* Nb5Au2Cd in P4/mmm: DFT (r2SCAN) total magnetic moment per atom 0.0 Bohr magnetons per atom
* LiNaS in P6_3/mmc: r²SCAN+rVV10 volume 17 A^3/atom
* Ag2Cl4NaTl in Pmmm: r²SCAN, of the electrons alone refr. index 1.978, birefringence 0.066
* AgF5Se in Fmm2: hybrid DFT (HSE06) computed band gap Eg 4.7 eV
* cesium trichlorochromate(II) (CsCrCl3) in I4/mcm: HSE06+D3 maximum local moment m_max 3.44 Bohr magnetons, saturation magnetization 0.00 T, magnetic energy difference ΔE = E_other − EFM (lowest-energy other order) -7 meV per magnetic atom [lab value: CsCrCl3 (phase not stated): ordered moment 3.2 μB (for Cr, neutron diffraction)]
* HfTiN2 in R-3m: a learned potential, harmonic, on a structure that the potential relaxed and DFT didn't frequency of the softest zone-centre optic mode with a machine-learning interatomic potential (negative when imaginary) 177 cm⁻¹, maximum phonon frequency at Γ from a machine-learned interatomic potential (no NAC) 568 cm⁻¹, lowest phonon frequency at cell-doubling wavevectors from a machine-learning potential (negative if imaginary) 97 cm⁻¹, largest imaginary phonon frequency from a machine-learning potential (given as negative, 0 if none) 0 cm⁻¹, maximum phonon frequency (machine-learning potential) 580 cm⁻¹, ⟨ωph⟩ (ML potential) 364 cm⁻¹
* BaMo2N4 in P-62c: DFT (r2SCAN) ρ_calc 5.10 g/cm³, atomization energy per atom 5.34 eV atom⁻¹, total density of states (TDOS) at EF 0.415 per eV per atom
* CdCsSe3Y in Cmcm: hybrid DFT (HSE06) computed band gap Eg 3.1 eV [lab value: optical gap 2.54 eV (for light along the 11.1 Å axis, at an unstated temperature, by optical absorption, on a single crystal)]
* NOSc2 in I4_1/amd: DFT-PBEsol square-wire resistivity ρ (w = 8 nm, T = 300 K) 20.7 μΩ cm
* BCY in C2/m: r²SCAN+rVV10 energy relative to competing phases 31 meV per atom, total density of states (TDOS) at EF 0.20 per eV per atom
* O2ScTl in R-3m: DFT (r2SCAN) ρ_calc 7.98 g/cm³
* BeLiSb in R3m: r²SCAN+rVV10 hole effective mass in the lightest direction 0.16 mₑ, maximum eigenvalue of the hole effective-mass tensor 0.55 mₑ, m*_DOS,h 0.45 mₑ, energy separation between the highest and second-highest valence bands at the VBM k-point 0.06 eV, minimum splitting between the top two valence bands near the VBM 0.00 eV, abs(Ev↑ − Ev↓) 0.00 eV